Task: estimate the PET-OMAD-S (machine-learned potential) result for rhombohedral AlB12C2 in R-3m, rhombohedral (remark: without LO-TO splitting).
Answer: highest-frequency Γ mode without LO–TO splitting 1076 cm-1

Task: estimate the PBEsol result for orthorhombic LuYZrTa in Pmm2, orthorhombic.
Answer: atomic volume 23.5 Å³/atom

Q: What does LDA give for SiGe in Ama2 (+0.8% uniaxial strain along [100])?
A: The lowest zone-center optical phonon frequency (negative if imaginary) is 72.61 cm-1.

Task: estimate the GFN1-xTB (tight binding) result for h-BN in P6_3/mmc, hexagonal (+2% uniaxial strain parallel to [1-100]) (remark: doubtful).
Answer: reciprocal of the direction-averaged inverse hole effective mass 1.270 mₑ

Task: estimate the r2SCAN result for cubic CoZrF6 (remark: doubtful: the cells may differ in a second way, such as a distortion that only some of them made, so their differences needn't come from the stated change).
Answer: shortest Zr–neighbor distance in the first coordination shell 2.013 Å

Task: estimate the PBE result for monoclinic Li2ZrO3 in C2/c (+1% biaxial strain in the (001) plane).
Answer: computed E_gap 3.95 eV
Experiment gives unstrained Li2ZrO3 (C2/c) a smallest direct gap of 5.5 eV (powder, UV-vis diffuse reflectance).

Q: What does MACE-MPA-0 (machine-learned potential) give for orthorhombic PtPdGeSi in Pmc2_1, orthorhombic?
A: The atomic volume is 15.8 Å³/atom.

Q: What does PBEsol give for hexagonal Cu6Ir3Pt in P-6m2, hexagonal (-1.2% biaxial strain parallel to (0001))?
A: The computed E_gap is 0.00 eV.

Task: estimate the MACE-MPA-0 (machine-learned potential) result for Fe2Pt2Co3 in I4/mmm (+1.5% biaxial strain in the (100) plane).
Answer: ΔE vs. the undeformed cell 6.887 meV per atom and avg. in-plane stress (+ = tension) 5.636 GPa

Q: What does GFN1-xTB (tight binding) give for orthorhombic ordered W0.5Mo0.5S2 in Pmma, orthorhombic (remark: doubtful: it relaxed to a cell whose proportions differ from the given one's by over 8%)?
A: The average electron effective mass is 1.05 mₑ.

Q: What does AM05 give for shcherbinaite (V2O5)?
A: The computed E_gap is 1.64 eV.
In the lab, V2O5 (Pmmn) shows a band gap of 2.17 eV (n-type, bulk oxide).

Q: What does PET-MAD-S 1.6+D3(BJ) (machine-learned potential) give for trigonal In2AlP3 in P3m1, trigonal?
A: The atomic volume is 23.6 Å³/atom.